First-principles data

| Compound | Space group | System | Method | Remark | Result | experiment |
|---|---|---|---|---|---|---|
| LiCuGa2O4 | Pc | - | DFT-HSE06 | - | calculated bandgap 1.6 eV | - |
| hexagonal Co3Ge2Sb | P6/mmm | (0001) surface, slab: large | DFT-r2SCAN | - | hydrogen adsorption energy calculated with the r²SCAN functional -0.91 eV; chlorine adsorption energy calculated with the r²SCAN functional -1.30 eV; r2SCAN-calculated ΔΔE_ads(H − Cl) 0.39 eV | - |
| chalcopyrite CuBSe2 | I-42d | nickel-on-copper substitution (Ni_Cu) | r2SCAN, against HSE06's band edges | - | donor ionization energy ΔE_D from the conduction band edge 2.05 eV; dopant acceptor level above the VBM 1.61 eV; depth of the defect's deepest level from the nearer band edge 0.78 eV | - |
| γ-brass Cu5Zn8 | - | - | DFT-r2SCAN | - | cell volume per atom 13 Å³ per atom | volume 13.46 Å³/atom (diffraction) |
| trigonal Li7Ga3C18 | P3m1 | - | r2SCAN+rVV10 | - | cell volume per atom 10 Å³ per atom | - |
| Ni3Si2 | Pnma | - | DFT-PBEsol | - | cell volume per atom 11 Å³ per atom | - |
| orthorhombic LiBa2AlO4 | Cmc2_1 | fluorine-on-oxygen substitution (F_O) | the study of a defect in HSE06 (with r2SCAN's lattice and size correction) | - | HSE06 dopant donor ionization energy E_C − E_D 0.67 eV; HSE06 acceptor ionisation energy of the defect, measured from the top of the valence band 4.73 eV; depth of the deepest CTL from the closest band edge (HSE06 hybrid functional) 0.67 eV | - |
| alpha-magnesium pyrovanadate | - | ion: Cu, by: interstitial, directions: 1 | a learned potential (on structures that it relaxed and DFT didn't) | - | MLFF-predicted migration energy E_m of Cu_i along the easiest route 1.13 eV | - |
| triclinic Nd2(C2H10N2)(SO4)4 | P-1 | - | r2SCAN+D4 | - | cell volume per atom 10 Å³ per atom | volume 10.55 Å³/atom (293 K, diffraction) |
| tetragonal Ca3VO4 | I4/mmm | - | r2SCAN+U | - | ρ 3.81 g/cm^3; energy above the convex hull of competing phases 59 meV atom⁻¹ | - |
| monoclinic ordered K0.25Na0.75GaTe2 | P2_1 | - | r2SCAN+rVV10 | - | G 11 GPa; elastic modulus 27 GPa | - |
| orthorhombic CaAl2ThO6 | Pmn2_1 | - | G0W0 with the Bethe-Salpeter equation (from r2SCAN) | - | calculated G0W0+BSE optical gap 7.85 eV; lowest zero-momentum exciton energy E_X (G0W0/BSE) 7.91 eV; calculated electron–hole binding energy counted in the optical gap E_opt 0.75 eV | - |
| orthorhombic Ba3ZnO4 | Cmm2 | - | DFT-r2SCAN | - | cell volume per atom 19 Å³ per atom | - |
| ScTiCo2Si2 | Pmn21 | - | DFT-r2SCAN | - | G 90 GPa; elastic modulus 226 GPa | - |
| Nb5Ga2C4 | P63/mmc | - | DFT-PBEsol | - | bulk modulus 210 GPa | - |
| Sb2SeS2 | Pnma | - | r2SCAN+rVV10 | - | ρ 5.00 g/cm^3; crystal binding energy relative to isolated atoms 3.20 eV/atom | - |
| tetragonal GdLu2Al5O12 | I4_1/acd | - | r2SCAN+rVV10 | the magnetic order is undecided | max. atomic moment 6.87 μ_B; saturation magnetization 0.38 T; min(E_non-FM) − E_FM 0.0 meV per magnetic atom | - |
| monoclinic dimagnesium titanate (Mg2TiO4) | P2/c | (012) surface | DFT-r2SCAN | - | surface formation energy 1.6 J/m^2 | - |
| orthorhombic MnCH3PO3·H2O | Pmn2_1 | - | r2SCAN+U+rVV10 | - | net magnetization 0.0 μ_B/atom | - |
| rhombohedral LaCdAsO | R-3m | - | DFT-HSE06 | - | calculated smallest direct gap 1.74 eV; bandgap calculated with spin–orbit coupling (SOC) 1.53 eV | - |
| monoclinic Ba3MoO6 | P2_1/c | - | r2SCANh | - | calculated bandgap 3.4 eV | - |
| trigonal ThRu2P2 | P3_221 | - | DFT-r2SCAN | - | ρ 9.25 g/cm^3; energy above the convex hull of competing phases 21 meV atom⁻¹; crystal binding energy relative to isolated atoms 6.18 eV/atom | - |
| hexagonal NaMoAs2 | P-6m2 | - | r2SCAN+rVV10 | - | net magnetization 0.0 μ_B/atom | - |
| rhombohedral CsTiTe2 | R-3m | treated as non-magnetic | r2SCAN+rVV10 | - | cell volume per atom 32 Å³ per atom | - |